DFT results

LDA (VWN) gives the (110) surface plane of ordered Hf0.5Zr0.5C in No. 123 (7.0 Å thick layer) a calculated band gap of 0.0 eV.
PBEsol0 predicts that ZrHfPb2O6 in No. 25 has a calculated band gap of 3.8 eV.
Experiment gives Cs3Sb2Br9 (P-3m1) an optical gap of 2.3 eV (powder). hybrid DFT (HSE06) gives trigonal caesium antimony bromide a calculated band gap of 2.6 eV.
DFT (PBEsol) predicts that the (100) surface plane of WTiO5 in No. 31 (7.6 Å thick layer) has a calculated band gap of 2.1 eV.
Experiment gives RbH (Fm-3m) a band gap of 4.91 eV (powder, optical transmission). optB88-vdW gives rock-salt rubidium hydride a calculated band gap of 3.0 eV.
Experiment gives AgAlO2 (R-3m) a band gap of 3.2 eV (3-layer polytype, powder, diffuse reflectance). HSE06@PBE predicts that delafossite AgAlO2 in R-3m has a calculated band gap of 2.8 eV.
PBEsol0 gives SnTiSr2O6 in No. 87 a calculated band gap of 5.5 eV.
B3LYP gives GaAlSc2InYN6 in No. 5 a calculated band gap of 3.3 eV.
PBE+D3(BJ) predicts that the (100) surface plane of lanthanum silver oxysulfide in No. 129 (4.1 Å thick layer) has a calculated band gap of 1.4 eV.
DFT (r2SCAN) predicts that lanthanum copper oxide in No. 69 has a calculated band gap of 0.0 eV.
Measurements on bulk TiO2 (rutile, P42/mnm) find a band gap of 3.03 eV. PBE+U predicts that the (001) surface plane of rutile titania (4.4 Å thick layer) has a calculated band gap of 2.0 eV.
PBE0@PBE gives a sheet of ZrSn2S3Se3 in Cm (2 layers) a calculated band gap of 1.8 eV.